Calculated properties

According to LDA, Pb₂Sn₈Se₅Te₅ [#8] (-2.4% biaxial strain in the (001) plane) has a strain energy per atom of 8.927 meV atom⁻¹ and an average in-plane stress (σxx + σyy)/2 (tensile > 0) of -2.219 GPa.
According to LDA, Mg₃Al₄ [#12] has a shortest Al–neighbor distance in the first coordination shell of 2.885 angstrom and a first-shell Al bond distance (max.) of 3.077 angstrom.
At the PBE+U level, SrFeCo4O7 [Cmc21] shows a formation energy per atom of -1.6 eV per atom.
According to LDA, rock salt SnS has a mean atomic volume of 23 Å3/atom. In the lab, SnS (Fm-3m) shows a volume of 24.39 Å³/atom (diffraction).
According to PBE, Fe₄O₃F₅ [#38] (-1.5% uniaxial strain along [010]) has a mean atomic volume of 11 Å3/atom.
At the PET-MAD-S 1.6 (machine-learned potential) level, InGaAsSb [#25] (-3% biaxial strain in the (001) plane) shows a strain energy per atom of 12.81 meV atom⁻¹ and an average in-plane stress (σxx + σyy)/2 (tensile > 0) of -2.454 GPa.
At the LDA level, NaLiGa2Se4 [C2221] (+1% uniaxial strain along [010]) shows a calculated VBM–CBM gap of 1.8 eV.
At the PBEsol level, Li₂NiTiS₄ [#10] shows a cell length a of 5.942 angstrom, a b-axis length of 3.367 angstrom, a c-axis lattice parameter of 6.075 angstrom, a mass density of 3.404 g/cm^3, an average nearest-neighbor distance ⟨dNN⟩ of 2.369 angstrom and a conventional unit-cell parameter β of 93.46 °.